crystal & symmetry & case & theory & remark & result & lab value \\
\hline
Ni₈Au & I4/mmm & - & MACE-MPA-0 (machine-learned potential) & - & shear modulus (Hill average) 81.91 GPa; Young's modulus (Hill average) 214.8 GPa; elastic constant C11 315.0 GPa; elastic constant C12 98.64 GPa; elastic constant C13 157.9 GPa; elastic constant C33 249.9 GPa & - \\
RbPbTlBr6 & P312 & - & PET-OMAD-S (machine-learned potential) & without LO-TO splitting & highest zone-center phonon 144 cm⁻¹ & - \\
L21 ErCu₂In & - & (110) surface plane, 6.9 Å thick film & DFT (PBEsol) & - & density of states within about 0.2 eV of the Fermi level 2.233 states/eV per atom; spin polarisation near the Fermi level -76.93 %; largest spin moment on one atom 2.538 μB & - \\
NiTi & P31m & - & DFT (PBEsol) & - & magnetic moment 0.00 μB per atom & - \\
Zr₂Co₂Al & Immm & - & DFT (PBEsol) & - & volume 15.5 Å³ per atom & - \\
GeSe & Cm & neutral Cu at an interstitial site (Cuᵢ), 30-site supercell, μ_Ge at the Ge-rich limit & DFT (PBEsol) & - & formation energy 0.70 eV & - \\
delafossite CuScO₂ & R3̄m & - & DFT (PBEsol) & - & volume 12.5 Å³ per atom & volume 12.75 Å³/atom (diffraction) \\
zinc-blende SiGe & F-43m & Se substituting for Ge, 1 in 27 & DFT (PBEsol) & doubtful & substitution energy 1.07 eV & - \\